Computed values

Cs2PdAgF6 (Fm-3m) / TPSS / density of states within about 0.2 eV of the Fermi energy: 0.422 states/eV per atom
ordered Pd2Ge0.5Si0.5 (P-6m2), 2.5 GPa / DFT-PBEsol / density of states within about 0.2 eV of the Fermi energy: 0.460 states/eV per atom
SrSc2TiO6 (Imm2), on the lattice of BaSc2TiO6 / DFT-PBEsol / calculated minimum direct band gap: 2.989 eV
cubic caesium germanium iodide (Pm-3m) / DFT-r2SCAN / mean atomic volume: 41.7 Å^3/atom; vs experiment: CsGeI3 (R3m): volume 42.79 Å³/atom (293 K, diffraction)
LiLaZn4Ge4 (P4mm), +3% [110] uniaxial strain / DFT-PBEsol / lattice constant a: 4.267 Å / cell length c: 10.45 Å / density: 6.099 g/cm³ / nearest-neighbor distance averaged over all atoms: 2.601 Å / minimum first-shell distance around Ge: 2.384 Å / longest Ge bond length in the first coordination shell: 2.609 Å
ZrSnTe4 (Cmmm) / revTPSS / density of states within about 0.2 eV of the Fermi energy: 0.496 states/eV per atom
titanium(IV) oxide-II, 6 GPa / PW91 / mh* (harmonic average over directions): 1.083 m₀; vs experiment: TiO2 (anatase, I41/amd) at ambient pressure: hole mass 0.8 m_e
ordered Ta0.25Nb0.75C (P-6m2), (0001)-plane biaxial strain: +2.4% / DFT-PBE / mean atomic volume: 13.7 Å^3/atom
Cu2Sb-type manganese aluminum germanide / DFT-PBEsol / total magnetic moment per atom: 0.59 μ_B/atom; vs experiment: saturation moment per atom 0.567 μB (Cu2Sb type)
LiSbS2 (R-3m) / DFT-PBEsol / lowest zone-center optical phonon frequency (negative if imaginary): 59.83 cm-1
Ge3Si5C5Sn3 (P3m1) / rev-vdW-DF2 / mean atomic volume: 16.4 Å^3/atom
TiNbN2 (P4/mmm), sheared by +1.5% between the [110] and [001] axes / DFT-PBE / calculated E_gap: 0.00 eV